DFT results

optB86b-vdW run on Ti2Ga in No. 194 finished: E_f = -0.42 eV atom⁻¹; vs experiment: formation enthalpy -117 kJ/mol (powder, 298 K, direct synthesis calorimetry)
DFT (PBEsol) run on CuAl2-type FeGe2 finished: E_f = -0.15 eV atom⁻¹
r2SCAN+D3 run on Na2Ti3O7 in P21/m finished: E_f = -3.04 eV atom⁻¹; vs experiment: formation enthalpy -3489.5 kJ/mol (298 K)
vdW-DF2 run on antifluorite Na2S finished: E_f = -1.30 eV atom⁻¹; vs experiment: formation enthalpy -364.8 kJ/mol (298 K)
OFR2 run on CuP2 in No. 14 finished: E_f = -0.14 eV atom⁻¹; vs experiment: formation enthalpy -121 kJ/mol (298 K)
DFT-LDA run on inverse Heusler Fe2CoGa finished: E_f = -0.10 eV atom⁻¹
r2SCAN+D4 run on α-BiB3O6 in C2 finished: E_f = -2.32 eV atom⁻¹
r2SCANh run on BaY2ZnO5 in No. 62 finished: E_f = -3.18 eV atom⁻¹
DFT (PBE) run on tetragonal CsAuBr3 perovskite finished: E_f = -0.91 eV atom⁻¹
HSE06 hybrid DFT run on chalcopyrite CuInTe2 finished: E_f = -0.43 eV atom⁻¹; vs experiment: formation enthalpy -107.1 kJ/mol
r2SCAN meta-GGA run on ZnCr2O4 in No. 227 finished: E_f = -2.28 eV atom⁻¹; vs experiment: formation enthalpy -1550 kJ/mol (298 K, thermochemical tables)
optB88-vdW run on Ba3ThSe7 in No. 44 finished: E_f = -1.74 eV atom⁻¹
AM05 run on tetragonal TiBe12 finished: E_f = -0.14 eV atom⁻¹
SCAN run on ordoñezite (ZnSb2O6) finished: E_f = -1.53 eV atom⁻¹
AM05 run on tetragonal Mo2N finished: E_f = -0.36 eV atom⁻¹; vs experiment: formation enthalpy -69.61 kJ/mol (powder, 298 K, combustion calorimetry)
DFT (PBE) run on NbS2Cl2 in No. 12 (remark: it relaxed far from the starting structure) finished: E_f = -1.07 eV atom⁻¹
BEEF-vdW run on Zn2SiO4 in R-3 finished: E_f = -2.06 eV atom⁻¹; vs experiment: formation enthalpy -1636.5 kJ/mol (willemite, 298 K)
DFT-LDA run on Tl2Te3 in Cc finished: E_f = -0.09 eV atom⁻¹; vs experiment: Tl2Te3 (C2/c): formation enthalpy -90.2 kJ/mol, or -0.187 eV per atom (at 298 K, by electromotive force measurements)
rev-vdW-DF2 run on LaOs2 in P63/mmc finished: E_f = -0.07 eV atom⁻¹
r2SCAN+U run on rutile-type MnF2 finished: E_f = -2.95 eV atom⁻¹; vs experiment: formation enthalpy -794.96 kJ/mol (298 K)
HSE06 hybrid DFT run on alpha-FeP4 finished: E_f = -0.29 eV atom⁻¹
HSE06, corrected for spin-orbit coupling run on UAs2 in P4/nmm finished: E_f = -1.09 eV atom⁻¹; vs experiment: formation enthalpy -252 kJ/mol (298 K)
revPBE+D3 run on SrGeO3 in Pm-3m finished: E_f = -2.24 eV atom⁻¹
DFT (PBE) run on CaIrO3 in Cmcm finished: E_f = -1.68 eV atom⁻¹